First-principles data

B3LYP predicts that tetragonal ordered AlAs0.5P0.5 (space group P-4m2, #115) has a calculated smallest direct gap of 2.828 eV. DFT-PBEsol predicts that MnFe2Pd4Ni5 (space group P4mm) (-2.4% biaxial strain in the (110) plane) has a strain normal to the (110) plane of 2.241 %. DFT-PBEsol predicts that hexagonal Zr2InB (space group P63/mmc, #194) has a formation energy of -0.46 eV per atom. MACE-MPA-0 (machine-learned potential) gives pyrite-type SnO2 (at 2 GPa) a volume of 11.3 Å³ per atom. In the lab, SnO2 (P42/mnm) at ambient pressure shows a volume of 11.91 Å³/atom (diffraction). PET-OMat-S+D3(BJ) (machine-learned potential) gives ScB7N8 (space group Cmm2) a lowest optical phonon at the zone centre (negative if imaginary) of -328.5 cm⁻¹. DFT (LDA) predicts that monoclinic W2Sn2SSe7 (space group Pm, #6) has a density of states within about 0.4 eV of the Fermi level of 0.261 states/eV per atom. HSE06@PBE gives trigonal ordered Hf0.6Zr0.4Se2 (space group P-3m1, #164) (+0.5% biaxial strain in the (0001) plane) a calculated smallest direct gap of 1.985 eV. hybrid DFT (HSE06) gives hexagonal MoSeTe (space group P-6m2, #187) (+2.25% uniaxial strain along [1-100], other dimensions held) a calculated band gap of 0.79 eV.